Simulation summary

HSE06 predicts that β-Co has a calculated bandgap of 0.00 eV. In experiments on it, the band gap is 0 eV (A1, metallic, no gap).
LDA gives LiAgAl2Se4 (I-4, tetragonal) a calculated bandgap of 1.83 eV.
HSE06 gives Ti3InN (Pm-3m, cubic) (ε_[001] = -0.8%, uniaxial) a calculated bandgap of 0.00 eV.
HSE06 predicts that Na2MgGeS4 (I-42m, tetragonal) has a calculated bandgap of 3.79 eV.
HSE12s gives Ag2HgSiSe3Te (Cm, monoclinic) a calculated bandgap of 0.86 eV.
HSE06 predicts that TaNbPd4 (Cmmm, orthorhombic) ((001) plane strained biaxially by +2%) has a calculated bandgap of 0.00 eV.
r²SCAN+SOC predicts that Lu2Cu2SrPbS6 (Amm2, orthorhombic) (ε_[100] = +1.5%, uniaxial) has a calculated bandgap of 1.39 eV.
LDA predicts that Cs2MnBr4 (I4/mmm, tetragonal) (remark: not the ground state) has a calculated bandgap of 0.90 eV.
r2SCAN predicts that Ce2O3 (P-3m1) has a calculated bandgap of 0.00 eV. In experiments on it, the band gap is 2.4 eV (optical measurement).
r²SCANh predicts that Pb3S2Te (C2/m) (Immm order) has a calculated bandgap of 0.89 eV.
rVV10 gives C10H8Br2F2N2Pt (P-1, triclinic) (0.5 GPa) a calculated bandgap of 1.98 eV.
LDA gives Cs4Pb4I3Cl9 (Pm) (+3% biaxial strain in the (100) plane, other dimensions held) a calculated bandgap of 2.39 eV.
HSE06@PBE predicts that GaAl5P6 (P31m, trigonal) (ε_[11-20] = +1%, uniaxial) has a calculated bandgap of 2.43 eV.
AM05 gives Pt5Ni2 (I4/mmm, tetragonal) a calculated bandgap of 0.00 eV.
TASK predicts that Mg2NiO3 (P-3m1) has a calculated bandgap of 2.56 eV.
evGW0@r²SCAN predicts that B4SbAsP2 (Pm, monoclinic) has a calculated bandgap of 1.05 eV.
PBEsol predicts that Pb2MgCdSn2Se6 (C2, monoclinic) ((010) plane strained biaxially by -1%) has a calculated bandgap of 0.00 eV.
BEEF-vdW gives Sr4PdCu3 (Pmm2, orthorhombic) a calculated bandgap of 0.00 eV.
HSE06+D3 gives LiH3N3C3Se3Cl (R3m, rhombohedral) (2 GPa) a calculated bandgap of 1.77 eV.
r2SCAN predicts that Co3Pd4Ni (Pmm2, orthorhombic) (+1% [010] uniaxial strain, lateral dimensions fixed) has a calculated bandgap of 0.00 eV.
PBEsol gives TiMn4Al (F-43m, cubic) a calculated bandgap of 0.00 eV.
AM05 gives Ga4AlAsP4 (Imm2, orthorhombic) a calculated bandgap of 1.46 eV.
HSE06 predicts that Si8C2SnGe5 (Fmm2, orthorhombic) (+2.25% [100]/[010] shear strain) has a calculated bandgap of 0.00 eV.
HSE06 predicts that Y4Al5Zn (Amm2, orthorhombic) (ε_[100] = -0.5%, uniaxial) has a calculated bandgap of 0.00 eV.